crystal & symmetry & theory & remark & result & measured \\
\hline
Cl1 Na3 O4 W1 & P4/nmm, no. 129 & DFT-PBE & - & E_f -2.1 eV atom⁻¹ & - \\
cyanospinel K₂Zn(CN)₄ & - & vdW-DF3-opt2 & - & E_f -0.2 eV atom⁻¹ & formation enthalpy -100 kJ/mol (298 K) \\
alpha-SrTa₂O₆ & - & revPBE & - & lattice constant a 11.232 Å; b-axis length 7.745 Å; c 5.717 Å & a = 11.013, b = 7.632, c = 5.621 Å (diffraction, on the paper's own axes) \\
monoclinic CaSi₂O₅ & - & AM05 & - & calculated energy gap 5.0 eV & - \\
löllingite-type RuAs₂ & - & revPBE+D3 & - & calculated energy gap 0.4 eV & optical gap 0.8 eV (powder, 295 K, approximate, diffuse reflectance) \\
rock-salt SrSe & Fm-3m & HSEsol & - & ω_TO(Γ) 140 1/cm & zone-centre TO phonon 141 cm⁻¹ \\
C15 NbCr₂ & - & r²SCAN-L & - & Nb spin moment 0.00 μ_B; Cr spin moment 0.00 μ_B & - \\
H2 O2 Sr1 & Pnma, no. 62 & BLYP & - & lattice constant a 10.396 Å; b-axis length 4.006 Å; c 6.199 Å & - \\
tetragonal ADA (NH₆AsO₄) & - & DFT (LDA) & of the electrons alone, at long wavelengths & n 1.63; double refraction 0.0999 & refractive index 1.5101 (at 1000 nm, along c) \\
spinel ZnCr₂S₄ & Fd3̄m, no. 227 & DFT-PBEsol & - & polycrystalline shear modulus G 39.5 GPa; E_iso 104 GPa; Poisson coefficient ν in the isotropic approximation 0.320; elastic modulus C11 143 GPa; elastic modulus C12 73.6 GPa; elastic modulus C13 73.6 GPa & - \\
chalcopyrite LiInTe₂ & I4̄2d, no. 122 & PBE0 & - & lattice constant a 6.473 Å; c 12.639 Å & a = 6.419, c = 12.486 Å (tetragonal) \\
Bi2 Ge3 O9 & P6₃/m, no. 176 & SCAN & - & volume per atom 15 Å^3/atom & volume 14.86 Å³/atom (diffraction) \\
Cl1 O8 Pb2 Se2 V1 & P2₁, no. 4 & rev-vdW-DF2 & - & calculated smallest valence-to-conduction band separation at the same k-point 1.46 eV & - \\
As1 K1 Se2 & Cc, no. 9 & r²SCANh & - & calculated smallest valence-to-conduction band separation at the same k-point 2.48 eV & - \\
zabuyelite (Li2CO3) & C2/c & DFT-r2SCAN & - & volume per atom 10 Å^3/atom & volume 9.74 Å³/atom (diffraction) \\
NiO & Fm-3m & B3LYP & - & volume per atom 9 Å^3/atom & volume 9.08 Å³/atom (diffraction) \\
orthorhombic PdS₂ & Pbca, no. 61 & revPBE+D3 & - & lattice constant a 5.604 Å; b-axis length 5.637 Å; c 6.460 Å & a = 5.46, b = 5.541, c = 7.531 Å (diffraction, on the paper's own axes) \\
CsOH & Cmc21 & optB86b-vdW & - & E_f -1.4 eV atom⁻¹ & CsOH (Cmcm): formation enthalpy -417.2 kJ/mol (298 K) \\
orthorhombic ZnGeN₂ & - & DFT-r2SCAN & - & volume per atom 11 Å^3/atom & volume 11.40 Å³/atom (diffraction) \\
RbOs₂O₆ (rubidium osmium oxide) & Fd3̄m, no. 227 & DFT-HSE06 & - & lattice constant a 10.102 Å & a = 10.114 Å (β-pyrochlore) \\
CsTbCdSe₃ (cesium terbium cadmium selenide) & Cmcm, no. 63 & rVV10 & - & volume per atom 32 Å^3/atom & volume 31.23 Å³/atom (153 K, diffraction) \\
P2 S6 Zn2 & C2/m, no. 12 & AM05 & it relaxed far from the starting structure & volume per atom 34 Å^3/atom & - \\
Fe₂As (iron arsenide) & P4/nmm, no. 129 & BLYP & in its own antiferromagnetic order & magnetic moment per atom 0.0 μB per atom & - \\
HoPt3 & Pm-3m & PBE0 & - & volume per atom 17 Å^3/atom & volume 16.78 Å³/atom (diffraction) \\